Computed values

crystal  symmetry  system  theory  remark  result  measured
LiPd$_{2}$FeO$_{4}$  C2/m, #12  under biaxial strain of +3% in the (010) plane  PBE  -  length of lattice vector a 12.40 angstrom; unit-cell edge length b 2.768 angstrom; length of lattice vector c 5.207 angstrom; mass density 6.352 g/cm^3; average nearest-neighbor distance ⟨d$_{NN}$⟩ 1.935 angstrom; shortest O–neighbor distance in the first coordination shell 1.877 angstrom  -
Sr$_{4}$As$_{3}$  I$\bar{4}$3d, #220  -  PET-OMat-S (machine-learned potential)  -  volume per atom 30.8 A^3/atom  Sr4As3 (Pbam): volume = 30.46 Å³/atom (diffraction)
Al2CS  R3m  -3.6% biaxial strain in the (0001) plane  r2SCAN+D3(BJ)  doubtful  hole effective mass (harmonic mean over directions) 0.530 m0  -
Cs$_{2}$PdC$_{2}$  P$\bar{3}$m1, #164  -  LDA  -  hole effective mass (harmonic mean over directions) 0.571 m0  -
Cu2InGaSe4  I-4  -  MS2  -  calculated band-gap energy 0.16 eV  -
ZrVMn  Imma, #74  cell parameters taken from ZrNbMn  r2SCAN+rVV10  doubtful  electronic density of states near the Fermi level (within about 0.2 eV) 0.663 states/eV per atom; DOS spin polarization near E$_{F}$ 23.60 %; highest spin moment of any atom 3.025 μ_B  -
NaAs  P4/mmm, #123  -  PBEsol  -  electronic density of states near the Fermi level (within about 0.2 eV) 0.293 states/eV per atom; Fermi velocity averaged over the Fermi surface 11.10 10⁵ m/s  -
BeZnO$_{2}$  P3m1, #156  under biaxial strain of -0.75% in the (0001) plane  PET-MAD-S 1.6 (machine-learned potential)  -  volume per atom 9.1 A^3/atom  -